| crystal | space group | system | method | remark | result | lab value |
|---|---|---|---|---|---|---|
| SnGe3Se3Te | Pm | +1.5% uniaxial strain along [010] | HSE06@PBE | - | theoretical band gap 0.92 eV | - |
| RuCo2Ni2Si10 | R3m, #160 | -3% uniaxial strain along [1-100] | DFT-PBEsol | - | lattice constant a 3.710 Å; lattice constant c 47.88 Å; density 5.271 g/cm³; mean distance to the nearest neighbour 2.290 Å; shortest distance from Co to its first shell of neighbours 2.262 Å; longest distance from Co to its first shell of neighbours 2.334 Å | - |
| Si4GeC3 | Cm, #8 | - | DFT-PBE | - | shortest distance from Si to its first shell of neighbours 1.902 Å; longest distance from Si to its first shell of neighbours 2.119 Å | - |
| Cs2PtCl3F3 | Fmm2, #42 | - | PBE0 | - | theoretical band gap 4.32 eV | - |
| Co4AgCu3 | I4/mmm | +1.6% uniaxial strain along [001] | revPBE | - | density of states within about 0.2 eV of the Fermi level 0.927 states/eV per atom; spin polarisation near the Fermi level -68.10 %; largest spin moment on one atom 1.789 μB | - |
| SnSiC2 | P-4m2, #115 | -0.5% biaxial strain in the (100) plane | MS2 | - | theoretical smallest direct gap 2.203 eV | - |
| NbSbCl | R3m, #160 | - | PBE+D2 | - | density of states within about 0.2 eV of the Fermi level 0.511 states/eV per atom; mean Fermi velocity 4.325 10⁵ m/s | - |
| Li2MgSi2O6 | R-3 | at 9 GPa | PBE+D3 | - | hole mass (harmonic mean over directions) 2.115 m_e | - |
| Cu2InGaSe4 | I-4 | -0.75% biaxial strain in the (110) plane | PET-OMAD-S+D3(BJ) (machine-learned potential) | - | energy relative to the unstrained cell 0.817 meV/atom; mean in-plane stress, positive in tension -0.799 GPa | - |
| YScB2O6 | R-3, #148 | - | HSE03 | - | theoretical smallest direct gap 6.286 eV | - |
| YVO3 | Imma, #74 | +2% uniaxial strain along [010] | CHGNet 0.3.0 (machine-learned potential) | - | volume 12.0 Å³/atom | unstrained YVO3 (Pnma): volume 11.14 Å³/atom (diffraction) |
| CdCl2 | R-3m, #166 | - | DFT (LDA) | - | theoretical smallest direct gap 3.582 eV | band gap 6.4 eV (single crystal, near-normal-incidence reflectance) |
| Pt2CoCu9 | P4/mmm, #123 | - | MACE-MPA-0 (machine-learned potential) | - | shear modulus (Hill average) 56.45 GPa; Young's modulus (Hill average) 150.4 GPa; elastic constant C11 187.8 GPa; elastic constant C12 130.4 GPa; elastic constant C13 131.8 GPa; elastic constant C33 183.8 GPa | - |
| SiPb | P63/mmc, #194 | - | DFT-r2SCAN | - | elastic constant C33 93.57 GPa; elastic constant C44 27.97 GPa; Poisson's ratio (Hill average) 0.337; longitudinal speed of sound in a polycrystal 3.217 km/s; transverse speed of sound in a polycrystal 1.595 km/s; elastic Debye temperature 182.1 K | - |
| TaMoCo6 | P4/mmm, #123 | - | EAM (force field) | without LO-TO splitting | highest zone-center phonon frequency 290 cm-1 | - |
| AgCu2Al | R-3m, #166 | - | PET-MAD-S 1.6 (machine-learned potential) | without LO-TO splitting | highest zone-center phonon frequency 298 cm-1 | - |
| CrNbN2 | P-6m2, #187 | - | optB88-vdW | - | net magnetic moment 0.18 μB/atom | - |
| WGa2B2 | Imm2, #44 | -2.4% biaxial strain in the (100) plane | DFT-PBE | - | volume 12.5 Å³/atom | - |
| InAlPSb | R3m, #160 | at 3 GPa | DFT-PBEsol | - | shear modulus (Hill average) 29.43 GPa; Young's modulus (Hill average) 77.73 GPa; elastic constant C11 119.0 GPa; elastic constant C12 52.09 GPa; elastic constant C13 45.10 GPa | - |
| Sc6InN7 | R-3m, #166 | - | DFT-r2SCAN | doubtful: it includes the strain energy of another functional's geometry | formation energy -1.88 eV/atom | - |
| TiTaCo2 | Pmm2, #25 | - | DFT-PBE | - | volume 13.7 Å³/atom | - |
| InBSF4 | F-43m, #216 | - | DFT-PBEsol | - | volume 12.5 Å³/atom | - |
| CoPt2Si6 | P-3m1, #164 | - | WC | - | density of states within about 0.2 eV of the Fermi level 0.185 states/eV per atom | - |
| PbSrTi2O6 | P4/mmm, #123 | at 20 GPa | DFT-r2SCAN | - | hole mass (harmonic mean over directions) 0.473 m_e | - |
| Ga5AlAs6 | C222 | - | MACE-MPA-0 (machine-learned potential) | - | bulk modulus 68 GPa | - |
| HfTiSe4 | P-3m1, #164 | +3% uniaxial strain along [11-20], other dimensions held | rev-vdW-DF2 | - | density of states within about 0.2 eV of the Fermi level 0.212 states/eV per atom; energy relative to the unstrained cell 6.661 meV/atom; uniaxial stress, positive in tension 3.118 GPa | - |
| CdZn4STe4 | Imm2, #44 | - | MACE-MPA-0+D3(BJ) (machine-learned potential) | - | formation energy -0.46 eV/atom | - |
| infinite-layer CaCuO2 | - | on the lattice of CaFeO2 | DFT-PBE | - | theoretical band gap 0.00 eV | unstrained CaCuO2 (P4/mmm): band gap 1.5 eV |
| MoC | P63/mmc, #194 | - | DFT (LDA) | - | density of states within about 0.2 eV of the Fermi level 0.336 states/eV per atom | - |
| Pt3Co2Al5 | C2/m, #12 | - | PET-OMat-S (machine-learned potential) | - | lowest optical phonon at the zone centre (negative if imaginary) 62.18 cm⁻¹ | - |
| BaSrTi2O6 | Cm, #8 | +3% shear strain between [100] and [010] | DFT-r2SCAN | - | mean electron effective mass 0.69 m_e | - |
| Sc2In2BN5 | R3m, #160 | - | PET-OMat-S (machine-learned potential) | - | volume 10.9 Å³/atom | - |